First-principles data

C40 VSi2 (space group P6222) by rev-vdW-DF2 => mean atomic volume 13 Å³/atom; vs experimental value: volume 12.82 Å³/atom (diffraction)
Cl2 O2 W1 (space group Pmc2_1, orthorhombic) by rev-vdW-DF2 (remark: has imaginary modes) => mean atomic volume 24 Å³/atom
F3 Rh1 (space group R-3c, rhombohedral) by rev-vdW-DF2 => mean atomic volume 12 Å³/atom; vs experimental value: volume 11.64 Å³/atom (diffraction)
Cl3 Hf1 (space group P6_3/mcm, hexagonal) by rev-vdW-DF2 (remark: has imaginary modes; open d shells are described poorly without a U) => mean atomic volume 26 Å³/atom
V2B3 (space group Cmcm) by rev-vdW-DF2 => mean atomic volume 8 Å³/atom; vs experimental value: volume 8.41 Å³/atom (diffraction)
Al4 W1 (space group Cm, monoclinic) by rev-vdW-DF2 => mean atomic volume 16 Å³/atom
Rh2Al5 (space group P63/mmc) by rev-vdW-DF2 => mean atomic volume 15 Å³/atom
Cl10 Sc7 (space group C2/m, monoclinic) by rev-vdW-DF2 (remark: has imaginary modes; open d shells are described poorly without a U) => mean atomic volume 24 Å³/atom; vs experimental value: volume 23.71 Å³/atom (diffraction)
O8 Ta3 (space group Pmma, orthorhombic) by rev-vdW-DF2 (remark: open d shells are described poorly without a U) => mean atomic volume 14 Å³/atom; vs experimental value: volume 13.02 Å³/atom (diffraction)
rock-salt ZrN (space group Fm-3m) by rev-vdW-DF2 => mean atomic volume 12 Å³/atom; vs experimental value: volume 11.99 Å³/atom (diffraction)
L10 PdZn (space group P4/mmm, tetragonal) by rev-vdW-DF2 => mean atomic volume 14 Å³/atom; vs experimental value: volume 14.06 Å³/atom (diffraction)
black P by rev-vdW-DF2 => mean atomic volume 19 Å³/atom; vs experimental value: volume 19.03 Å³/atom (293 K, diffraction)
V8O (space group P42/mnm) by rev-vdW-DF2 (remark: open d shells are described poorly without a U) => mean atomic volume 12 Å³/atom
Ni2Si (space group Pnma) by rev-vdW-DF2 => mean atomic volume 11 Å³/atom; vs experimental value: volume 10.92 Å³/atom (diffraction)
Ir (space group Fm-3m, cubic) by GGA-PBEsol => mean atomic volume 14 Å³/atom
Ag (space group Fm-3m, cubic) by GGA-PBEsol => mean atomic volume 17 Å³/atom; vs experimental value: volume 17.05 Å³/atom (293 K, diffraction)
β-SiB3 by rev-vdW-DF2 => mean atomic volume 10 Å³/atom
Al22 Mo5 (space group Fdd2, orthorhombic) by rev-vdW-DF2 => mean atomic volume 15 Å³/atom
F6 W1 (space group Pnma, orthorhombic) by rev-vdW-DF2 (remark: has imaginary modes) => mean atomic volume 15 Å³/atom; vs experimental value: volume 14.36 Å³/atom (diffraction)
Ir1 P2 (space group P2_1/c, monoclinic) by rev-vdW-DF2 => mean atomic volume 15 Å³/atom
P2 V1 (space group C2/m, monoclinic) by rev-vdW-DF2 => mean atomic volume 14 Å³/atom
epsilon-HfH2 (space group I4/mmm, tetragonal) by rev-vdW-DF2 => mean atomic volume 9 Å³/atom; vs experimental value: volume 8.77 Å³/atom (diffraction)
C49 ZrSi2 by rev-vdW-DF2 => mean atomic volume 17 Å³/atom; vs experimental value: volume 16.71 Å³/atom (diffraction)
Ti3Al (space group P63/mmc) by rev-vdW-DF2 => mean atomic volume 16 Å³/atom; vs experimental value: volume 16.72 Å³/atom (300 K, diffraction)
HfI3 (space group P63/mcm) by rev-vdW-DF2 (remark: has imaginary modes) => mean atomic volume 38 Å³/atom
Br3 Mo1 O1 (space group P2_1/c, monoclinic) by rev-vdW-DF2 (remark: open d shells are described poorly without a U) => mean atomic volume 26 Å³/atom
Al12 Mo1 (space group Im-3, cubic) by rev-vdW-DF2 => mean atomic volume 17 Å³/atom
Cl4 O1 W1 (space group I4, tetragonal) by rev-vdW-DF2 (remark: has imaginary modes) => mean atomic volume 24 Å³/atom; vs experimental value: volume 23.94 Å³/atom (diffraction)
Co (space group Fm-3m, cubic) by RPBE => mean atomic volume 11 Å³/atom; vs experimental value: volume 11.13 Å³/atom (291 K, diffraction)